Computed values

Mo$_{4}$Al$_{3}$ intermetallic (No. 191) by PET-MAD-S 1.6 (machine-learned potential) => volume 14.9 Å³ per atom
SrAg2Te2 (P-3m1) by vdW-DF3-opt2 => volume 28.9 Å³ per atom
Ag$_{4}$SrAs$_{2}$ (silver strontium arsenide) (No. 166) by HISS => volume 21.1 Å³ per atom
PSSe$_{2}$Tl (No. 71) by r²SCAN => volume 27.8 Å³ per atom
CSi$_{2}$Sn$_{3}$ (No. 8) by HSE06 => volume 22.4 Å³ per atom
ordered HgS$_{0.25}$Se$_{0.25}$Te$_{0.5}$ (No. 156) by PET-OMAD-S (machine-learned potential) => volume 30.8 Å³ per atom
RbMgCl$_{3}$ (rubidium magnesium chloride) (No. 221), +1% (110) biaxial strain by GGA-PBEsol => volume 24.9 Å³ per atom [experimental value: unstrained RbMgCl3 (P63/mmc): volume 25.54 Å³/atom (diffraction)]
K2ZrTeO6 (Fm-3m) by GGA-PBEsol => volume 13.0 Å³ per atom
Ta$_{4}$AlGe (tantalum aluminum germanide) (No. 97) by rSCAN => volume 16.9 Å³ per atom
Cu$_{5}$AgSi (copper silver silicide) (No. 123) by HISS (remark: doubtful: it relaxed to a cell whose proportions differ from the given one's by over 8%) => volume 13.8 Å³ per atom
ordered Hg$_{0.2}$Cd$_{0.8}$Se$_{0.2}$Te$_{0.8}$ (No. 160) by PET-OMAD-S+D3(BJ) (machine-learned potential) => volume 31.9 Å³ per atom
Mn$_{2}$FeRu intermetallic (No. 25), at 4 GPa by rev-vdW-DF2 => volume 11.1 Å³ per atom